## Ti2WPd in P4/mmm
MACE-MPA-0 (machine-learned potential) results
volume: 15.9 Å³/atom

## RbKLiBi in P21/m
WC results
volume: 38.4 Å³/atom

## rutile germanium oxide, +1.6% uniaxial strain parallel to [001]
DFT (r2SCAN) results
volume: 9.4 Å³/atom
experiment: unstrained GeO2 (P42/mnm): volume 9.21 Å³/atom (diffraction)

## Rh2Cl2I3Br in P1
r2SCAN+D3(BJ) results
volume: 28.6 Å³/atom

## NbMoVCrC2 in P4mm
DFT-PBEsol results
volume: 11.3 Å³/atom

## TiRuNiAl in F-43m
DFT-PBEsol results
volume: 13.1 Å³/atom

## Ta2TiNb3 in R-3m
hybrid DFT (HSE06) results
volume: 18.0 Å³/atom

## TiMoSi in Ima2
DFT (r2SCAN) results
volume: 14.8 Å³/atom